According to LDA, an ultrathin sheet of MnBi<sub>2</sub>Te<sub>4</sub> (space group R-3m) (2 layers) has an ionization energy of 4.8 eV.

At the rev-vdW-DF2 level, an ultrathin sheet of SnBiSbTe<sub>4</sub> (space group R3m) (1 layer) shows an ionization energy of 5.2 eV.

At the LDA level, the (010) surface of YSc2N3 (space group Immm) (6.9 Å film) shows an ionization energy of 3.3 eV.

At the r²SCAN level, the (001) surface of PbSeO3 (space group P21/m) (19.2 Å film) shows an ionization energy of 5.8 eV.

According to GGA-PBE, a (010)-oriented HfRuTiN<sub>3</sub> surface (space group Imm2) (8.3 Å film) has an ionization energy of 3.6 eV.

At the GGA-PBEsol level, the (001) surface of wolframite-type ScTaO4 (space group P2/c) (5.2 Å film) shows an ionization energy of 6.6 eV.

At the PBE+D3(BJ) level, the (110) surface of RbKBrI (space group P4/mmm) (10.6 Å film) shows an ionization energy of 5.7 eV.

According to GGA-PBEsol, the (100) surface of MgHg3ZnTe5 (space group Imm2) (6.8 Å film) has an ionization energy of 5.0 eV.

According to GGA-PBEsol, a (11-20)-oriented B<sub>2</sub>NP surface (space group P3m1) (10.1 Å film) has an ionization energy of 4.6 eV.

According to HSE06@PBE, a (001)-oriented B1 rubidium fluoride surface (8.6 Å film) has an ionization energy of 7.5 eV.

At the HSE03 level, a (11-20)-oriented PbSnSSe surface (space group R3m) (4.3 Å film) shows an ionization energy of 5.0 eV.

At the optB86b-vdW level, a (11-20)-oriented InBP<sub>2</sub> surface (space group R3m) (7.3 Å film) shows an ionization energy of 5.2 eV.

According to r²SCAN, a (010)-oriented ordered Si<sub>0.5</sub>Ge<sub>0.5</sub> surface (space group C2/c) (11.8 Å film, hydrogen-capped) has an ionization energy of 4.6 eV.

When CdSe (P63mc) is measured, the ionisation energy is 6.65 eV. According to HSE06@PBE, a (11-20)-oriented wurtzite cadmium(II) selenide surface (4.3 Å film) has an ionization energy of 6.5 eV.

According to SCAN, an ultrathin sheet of Bi<sub>3</sub>SbO<sub>2</sub>S<sub>4</sub> (remark: doubtful) has an ionization energy of 5.6 eV.

According to HSE06@PBE, a (110)-oriented ordered Ge<sub>0.5</sub>Si<sub>0.5</sub>O<sub>2</sub> surface (space group I4<sub>1</sub>md) (8.6 Å film) has an ionization energy of 9.9 eV.

According to GGA-PBEsol, an ultrathin sheet of hafnium(IV) sulfide (HfS<sub>2</sub>) has an ionization energy of 6.9 eV.

At the HSE06@PBE level, the (100) surface of BiPO4 (space group Cmcm) (10.5 Å film) shows an ionization energy of 8.4 eV.

According to GGA-PBEsol, a (001)-oriented BC8 carbon surface (6.7 Å film, hydrogen-capped) has an ionization energy of 3.6 eV.

According to RPBE, the (0001) surface of SnGe (space group R-3m) (7.1 Å film, hydrogen-capped) has an ionization energy of 4.5 eV.

According to LDA, a (11-20)-oriented ordered Ga<sub>0.4</sub>Al<sub>0.6</sub>As surface (space group Cm) (8.0 Å film) has an ionization energy of 5.4 eV.

At the PBE+D3(BJ) level, a sheet of InGaSeTe (space group R3m) (3 layers) (remark: doubtful) shows an ionization energy of 4.7 eV.

According to GGA-PBEsol, the (11-20) surface of MgZnO2 (space group P3m1) (8.2 Å film) has an ionization energy of 5.8 eV.

According to GGA-PBEsol, a (110)-oriented Ga<sub>3</sub>AsSb<sub>2</sub> surface (space group Cmc2<sub>1</sub>) (8.3 Å film) has an ionization energy of 4.9 eV.

At the GGA-PBEsol level, a (100)-oriented ordered Ga<sub>0.5</sub>Al<sub>0.5</sub>P surface (space group P-4m2) (9.7 Å film) shows an ionization energy of 5.5 eV.

At the r²SCAN level, the (001) surface of CaI2 (space group Pnnm) (9.1 Å film) shows an ionization energy of 6.5 eV.

At the GGA-PBE level, the (010) surface of MgSn2O3 (space group P21/m) (6.0 Å film) shows an ionization energy of 4.6 eV.

At the GGA-PBEsol level, Li substituting for Ge in a sheet of GeTiO3 (1 in 6) (remark: doubtful) shows an ionization energy of 5.5 eV.

As measured, SnO2 (rutile, P42/mnm) has an ionisation energy of 8.5 eV. According to GGA-PBEsol, a (100)-oriented rutile tin(IV) oxide surface (space group P4<sub>2</sub>/mnm) (7.2 Å film) has an ionization energy of 8.0 eV.

According to rSCAN, a sheet of 2H-WTe2 (space group P63/mmc) (1 layer) has an ionization energy of 4.9 eV.

According to HSE06@PBE, a (100)-oriented ordered GaAs<sub>0.8</sub>Sb<sub>0.2</sub> surface (space group Imm2) (8.2 Å film) has an ionization energy of 5.2 eV.

According to TPSS, a (100)-oriented Mg<sub>5</sub>SSe<sub>3</sub>Te surface (space group Imm2) (8.6 Å film) has an ionization energy of 5.5 eV.